GaScLaN3 (I4mm) by PBEsol -> ρ_calc 6.122 g cm⁻³, nearest-neighbor distance averaged over all atoms 2.114 angstrom, unit-cell edge length a 3.248 angstrom, lattice parameter c 15.20 angstrom, average nearest-neighbor distance at the 6-coordinate La site 2.490 angstrom
CoNi3Si8 (C2/m), -1% uniaxial strain along [010] by LDA -> N(E) within ~0.4 eV of EF 0.196 states/eV per atom, energy relative to the unstrained structure 0.899 meV atom⁻¹, tension-positive uniaxial stress -2.196 GPa
InGa3Se4 (P3m1) by PET-MAD-S 1.6+D3(BJ) (machine-learned potential) -> GH 18.37 GPa, Young's modulus (Voigt–Reuss–Hill average) 46.19 GPa, elastic stiffness c11 89.87 GPa, elastic stiffness c12 26.14 GPa, elastic stiffness c13 11.50 GPa, elastic stiffness c33 37.73 GPa
HfSi2 (Fddd), on the lattice of TiSi2 by r2SCAN -> nearest-neighbor distance averaged over all atoms 2.521 angstrom, average nearest-neighbor distance at the 10-coordinate Hf site 2.676 angstrom
GeGaSbS4 (R3m) by rev-vdW-DF2 -> formation energy -0.43 eV/atom
alpha-Bi2Rh, -1.5% biaxial strain parallel to (001) by r2SCAN -> unit-cell edge length a 6.851 angstrom, b lattice parameter 6.763 angstrom, lattice parameter c 7.050 angstrom, ρ_calc 11.81 g cm⁻³, nearest-neighbor distance averaged over all atoms 2.700 angstrom, d_min(Rh–first shell) 2.685 angstrom; vs measured: Bi2Rh (P21/c): a = 6.921, b = 6.795, c = 6.961 Å (on the paper's own axes); unstrained Bi2Rh (α, P21/c): density = 11.94 g/cm³ (X-ray)
AlB2-type Ga2Ca by revPBE -> volume 24.2 A^3/atom
PdNi3Si4 (Pm) by PBE (remark: doubtful: it includes the strain energy of another functional's geometry) -> formation energy -0.45 eV/atom
ordered CdS0.5Se0.5 (P-4m2), +1.5% biaxial strain parallel to (001) by PBEsol -> energy relative to the unstrained structure 1.452 meV atom⁻¹, avg. in-plane stress (+ = tension) 0.662 GPa
GaP by PET-OMAD-S+D3(BJ) (machine-learned potential) (remark: without LO-TO splitting) -> ω_max(Γ) 361 cm⁻¹; vs measured: highest zone-centre phonon = 366 cm⁻¹ (300 K, infrared reflectivity)
enargite Cu3AsS4, +1% biaxial strain parallel to (001) by PET-OMat-S (machine-learned potential) -> energy relative to the unstrained structure 1.799 meV atom⁻¹, avg. in-plane stress (+ = tension) 1.538 GPa
Hg2CdTe3 (Imm2) by PET-OMat-S (machine-learned potential) -> formation energy -0.26 eV/atom
α-Ge3N4, under uniaxial strain of -2.25% in the [1-100] direction by PBEsol -> tension-positive uniaxial stress -5.236 GPa
SnMnCl6 (R3), +3% equibiaxial strain in (0001), other strain components zero by r2SCAN -> net magnetic moment μ 0.62 μB/atom
Pb2Si4C3Ge3 (P3m1) by rSCAN (remark: doubtful: it includes the strain energy of another functional's geometry) -> formation energy 0.55 eV/atom
CuPt-ordered Ga2PAs (R3m) by PBE -> Debye temperature from elastic constants 369.7 K